Gd3Fe5O12 garnet: theory against experiment

C11: measured: 273.1 GPa (garnet, 298 K) | calculated: PET-OMat-S (machine-learned potential) 235.8 GPa; r²SCAN 264.4 GPa
Density: measured: 6.46 g/cm³ (garnet, X-ray density); 6.436 g/cm³ (garnet); 6.44 g/cm³ (garnet); 6.47 g/cm³ (garnet, powder, X-ray density, glycine/nitrate ratio 1, X-ray diffraction) | calculated: r2SCAN+U 6.44 g/cm³
Net moment: measured: 0.8 μB (saturation moment per atom, garnet); 0.7965 μB (saturation moment per atom, garnet, single crystal, at 0 K) | calculated: mTASK 2.3 μB/atom; r²SCAN 2.3 μB/atom; r2SCAN+U 0.8 μB/atom
C44: measured: 74.1 GPa (ultrasonic velocities) | calculated: PET-OMat-S (machine-learned potential) 64.39 GPa; r²SCAN 69.71 GPa
Volume: measured: 12.12 Å³/atom (diffraction); 12.03 Å³/atom (diffraction) | calculated: PET-OMat-S (machine-learned potential) 12.58 Å³/atom; r2SCAN+U 12.15 Å³/atom; r²SCAN 12.24 Å³/atom
Debye temperature: measured: 491 K (from elastic constants) | calculated: r²SCAN 483.9 K; PET-OMat-S (machine-learned potential) 466.1 K; GGA-PBEsol 462.9 K
C12: measured: 125 GPa (ultrasonic velocities) | calculated: PET-OMat-S (machine-learned potential) 98.23 GPa; r²SCAN 114.5 GPa